Task: estimate the DFT-r2SCAN result for SrHf3N4 (R-3m) (face: (0 1 8)).
Answer: surface energy γ of the (018) face with its energetically favored termination 1.26 J m⁻² and (018) work function for the energetically most favorable termination 2.15 eV

Task: estimate the r2SCAN+rVV10 result for the Sr5Y2O8(130) surface (Cmcm).
Answer: surface formation energy 0.91 J m⁻²

Q: What does DFT-r2SCAN give for the Sc3Ti2Ge3(100) surface (Pnma)?
A: The surface formation energy is 1.52 J m⁻².

Q: What does DFT-r2SCAN give for the elpasolite Rb2NaGaF6(111) surface?
A: The valence band maximum below the vacuum level is 6.43 eV.

Q: What does the study of a defect in HSE06 (with r2SCAN+rVV10's lattice and size correction) give for a boron-on-carbon substitution in 4H-carborundum (P63mc)?
A: The donor level below the CBM (HSE06) is 2.98 eV, the HSE06 defect acceptor level above the VBM is 0.63 eV and the HSE06 ionization energy of the deepest defect level, measured from the nearer band edge is 0.63 eV.

Task: estimate the DFT-r2SCAN result for CsSb2O4(PO4) (C2/m).
Answer: V/N 16.3 Å3/atom
Experimentally, it has a volume of 15.97 Å³/atom (diffraction).

Task: estimate the DFT-r2SCAN result for the chalcopyrite InAlAs2(110) surface (I-42d).
Answer: valence band maximum below the vacuum level 5.40 eV

Task: estimate the DFT-r2SCAN result for LaSc3O5 (Cmcm).
Answer: density 5.26 g/cc, cohesive energy 6.82 eV atom⁻¹ and density of states at the Fermi energy 0.431 per eV per atom